Computed values

At the revTPSS level, WGeSi in I4mm (+3.38% shear strain between [100] and [001]) shows a near-Fermi-level density of states (DOS, window half-width ≈ 0.2 eV) of 0.157 states/eV per atom and an average electron speed at the Fermi level of 5.035 10⁵ m/s.
At the r²SCAN level, Cs2Ge2Cl3I3 in P-4m2, No. 115 (at the lattice parameters of Cs2Sn2Cl3I3) shows a calculated energy band gap of 1.15 eV.
At the r²SCAN level, tetragonal perovskite PbVO3 ((001) biaxial strain, ε = +0.75%) shows a total magnetic moment per atom of 0.00 μB/atom.
At the PBE+D3(BJ) level, zinc tin fluoride (ZnSnF6) in Pm, No. 6 shows an atomic volume of 13.3 Å³ per atom. As measured, ZnSnF6 (R-3) has a volume of 13.55 Å³/atom (diffraction).
At the MS2 level, Rb2Zn3GeAs4 in C222, No. 21 ((001) biaxial strain, ε = +2%) (remark: doubtful) shows a near-Fermi-level density of states (DOS, window half-width ≈ 0.2 eV) of 0.095 states/eV per atom.
At the GGA-PBE level, B2 HfRu shows a near-Fermi-level density of states (DOS, window half-width ≈ 0.2 eV) of 0.215 states/eV per atom, an average electron speed at the Fermi level of 6.681 10⁵ m/s, a Drude plasma energy ħω_p averaged over directions of 4.457 eV and an orientation-averaged ρλ product of 20.35 10⁻¹⁶ Ω m².
According to RPBE, Ge2Sn3S5Se5 in P3m1, No. 156 has a calculated energy band gap of 0.26 eV.
According to GGA-PBEsol, WNb2CN2 in P-6m2 has a near-Fermi-level density of states (DOS, window half-width ≈ 0.2 eV) of 0.272 states/eV per atom, a Drude plasma energy ħω_p averaged over directions of 2.616 eV, a bare in-plane plasma frequency ωp,ab of 3.107 eV, a free-carrier plasma energy in the c direction of 1.108 eV, an orientation-averaged ρλ product of 24.09 10⁻¹⁶ Ω m² and a ρλ perpendicular to the c-axis of 17.03 10⁻¹⁶ Ω m².